First-principles data

CoPTe (space group P21/c), (010) surface, 5.8 Å film / HSE06 / calculated energy band gap 0.81 eV
Na3GaI4 (space group I4/mmm), (100) surface, 16.0 Å film / PBEsol / calculated energy band gap 2.17 eV
Zn4Cu2Mg (space group R-3m, No. 166), (10-11)-oriented surface, 10.8 Å thin film / HSE06 / calculated energy band gap 0.00 eV
HgP2 (space group P6_3/mmc, No. 194), (11-20)-oriented surface, 8.2 Å thin film / HSE06 / calculated energy band gap 0.00 eV
Ti10PdPt (space group C2/m) / HSE06 / calculated energy band gap 0.00 eV
AlAuNb (space group I4mm, No. 107) / r2SCAN+SOC / calculated energy band gap 0.00 eV
Ag2SrS2 (space group P-3m1, No. 164) / HSE06 / calculated energy band gap 1.83 eV
Ca3SeC3 (space group P-6m2, No. 187), (11-20)-oriented surface, 6.1 Å thin film / HSE06 / calculated energy band gap 0.88 eV
AlSiO3 (space group P-31m, No. 162), (10-10)-oriented surface, 4.1 Å thin film / HISS / calculated energy band gap 5.13 eV
AlGaHf (space group P4/nmm, No. 129), (100)-oriented surface, 5.8 Å thin film / HSE06 / calculated energy band gap 0.00 eV
Al5Ni4Ru (space group C2/m, No. 12), (100)-oriented surface, 17.8 Å thin film / HSE06 / calculated energy band gap 0.00 eV
SnRbCl3 (space group P2_1/m, No. 11), (100)-oriented surface, 16.5 Å thin film / HSEsol / calculated energy band gap 4.07 eV
PtTe (space group P6_3/mmc, No. 194) / mBEEF / calculated energy band gap 0.00 eV; vs experiment: PtTe (R-3m): band gap = 0 eV (a metal, no gap)
Mg3Y3Ir2Au, (10-10) film, about 13 Å thick (on the ordered crystal's own axes), with La for the outermost Y / HSE12s / calculated energy band gap 0.00 eV
Al3In2P4Sb (space group R3m, No. 160), (11-20)-oriented surface, 4.1 Å thin film / sX-LDA / calculated energy band gap 2.26 eV
AgLa2As2S (space group C2/m, No. 12) / HSE06 / calculated energy band gap 0.94 eV